DFT results

orthorhombic Ti3SiGe (space group Cmcm); PBEsol (remark: without LO-TO splitting); top optical phonon 419 cm-1
gold, [110] axis strained by +2.4%, remaining dimensions unchanged; PET-OMat-S (machine-learned potential); energy relative to the unstrained cell 4.128 meV/atom; uniaxial stress, positive in tension 2.873 GPa
orthorhombic Ba2Bi2O5 (space group Ima2); HSE06; computed smallest direct gap 2.471 eV
trigonal Cs2LiCoI6 (space group P-3m1); PET-OMat-S (machine-learned potential); bulk modulus 7 GPa
orthorhombic aluminum tetraoxycarbide (space group Cmc21), +0.5% strain applied along the [100] axis; HSE06+BSE; median energy of the optical transitions 8.514 eV
monoclinic Fe2Co7Pt3 (space group Cm); BEEF-vdW; density of states within about 0.4 eV of the Fermi level 0.992 states/eV per atom; spin polarisation near the Fermi level -58.69 %; largest spin moment on one atom 2.737 μB
tetragonal xenon dibromide (space group I4/mmm); SevenNet-0+D3(BJ) (machine-learned potential) (remark: doubtful: it relaxed to a cell whose proportions differ from the given one's by over 8%); lowest optical phonon at the zone centre (negative if imaginary) 65.35 cm⁻¹
tetragonal La2IrIn8 (space group P4/mmm), +1% strain applied along the [110] axis; PBEsol; volume 24.6 Å³/atom; vs observed: unstrained La2IrIn8 (P4/mmm): volume = 24.79 Å³/atom (293 K, diffraction)
cubic Pt7Ag (space group Fm-3m); PBEsol; Poisson's ratio (Hill average) 0.360; longitudinal speed of sound in a polycrystal 4.311 km/s; transverse speed of sound in a polycrystal 2.017 km/s; elastic Debye temperature 273.2 K
rhombohedral Au2PdSn4 (space group R-3m); r²SCAN+SOC; energy of formation -0.20 eV/atom
tetragonal MoRu5Si4 (space group P4/mmm); SevenNet-0 (machine-learned potential); lowest optical phonon at the zone centre (negative if imaginary) 46.70 cm⁻¹
hexagonal FeCo3 (space group P-6m2); MVS; net moment 1.97 μB/atom
cubic Mn3Ga (space group Fm-3m); SevenNet-l3i5 (machine-learned potential); volume 12.0 Å³/atom
cubic VMnFeZn (space group F-43m); r2SCAN (remark: doubtful); energy of formation -0.10 eV/atom
cubic CaSnS2 (space group Fd-3m); PBEsol; volume 23.5 Å³/atom
ordered Sn0.5Si0.5SSe, atomically thin sheet; PBEsol; electron affinity 5.55 eV
PbBeZn2Se4 (space group P3m1); r2SCAN; mean electron mass 0.97 m_e
tetragonal In2CrO6 (space group I-42m); PBEsol; energy of formation -1.64 eV/atom
tetragonal WFe3Ni4 (space group I4/mmm); PBEsol; net moment 0.88 μB/atom
rhombohedral AlAgF6 (space group R-3); TM (remark: doubtful: it includes the strain energy of another functional's geometry); energy of formation -2.23 eV/atom
tetragonal Hf2RuGe2 (space group P4/mbm); PET-OMat-S (machine-learned potential); bulk modulus 156 GPa
tetragonal Nb3Co2Cu2 (space group I4/mmm), pressure: 3 GPa; r2SCAN (remark: doubtful: two programs disagree under PBEsol); density of states within about 0.2 eV of the Fermi level 0.499 states/eV per atom; largest spin moment on one atom 1.157 μB
trigonal rhenium hexafluoride (space group P-31m); r²SCAN+D3(BJ); net moment 0.14 μB/atom
tetragonal Ba2Pd4Sn3Bi (space group P-4m2); r2SCAN; energy of formation -0.73 eV/atom
monoclinic Ni10HgAu (space group C2/m), shear strain of +2.25% between the [010] and [100] directions; HSE12s (remark: doubtful: the cells may be in different spin or electronic states, so their differences needn't come from the stated change); net moment 0.73 μB/atom
CoGaB2O6 (space group R-3), no spin; PBEsol; volume 8.2 Å³/atom
AuSi4As2 (space group C2/m); optB88-vdW (remark: doubtful: it includes the strain energy of another functional's geometry); energy of formation 0.20 eV/atom
tetragonal Ti4RuFe3 (space group I4/mmm), ordered I4/mmm structure with 50% unlike-atom pairs; MS-PBEl; density of states within about 0.4 eV of the Fermi level 0.261 states/eV per atom
MgZnSiAl2 (space group I4mm), on the lattice of MgZnGaAl2; PBEsol; density of states within about 0.2 eV of the Fermi level 0.434 states/eV per atom
tetragonal copper indium telluride (space group I-42d), -0.75% strain applied along the [001] axis; HSE06; computed smallest direct gap 1.040 eV; energy relative to the unstrained cell 0.224 meV/atom; uniaxial stress, positive in tension -0.302 GPa; vs observed: unstrained CuInTe2 (I-42d): band gap = 1.0 eV
rhombohedral LaInS2 (space group R-3m), ε_biax = -3% in the (0001) plane; evGW0@r²SCAN; computed smallest direct gap 2.895 eV
3R-niobium disulfide; rVV10; energy of formation -1.17 eV/atom; vs observed: NbS2 (phase not stated): formation enthalpy = -356 kJ/mol (298.15 K)